H₂Hg₂O₃ [P3̄m1, no. 164] / rev-vdW-DF2 / density of states within about 0.2 eV of the Fermi energy 0.284 states/eV per atom
VMoO₅ [P4/n, no. 85] / r2SCAN / average volume per atom 13.2 Å^3/atom; vs measured: volume 13.30 Å³/atom (diffraction)
TiFeN [P4/nmm, no. 129] / RPA@PBEsol (remark: doubtful: it includes the strain energy of another functional's geometry) / formation enthalpy -1.07 eV atom⁻¹
Nb₈Co₄SnSb₃ [Cm, no. 8], -1.2% biaxial strain parallel to (100) / MACE-MPA-0 (machine-learned potential) / average volume per atom 17.3 Å^3/atom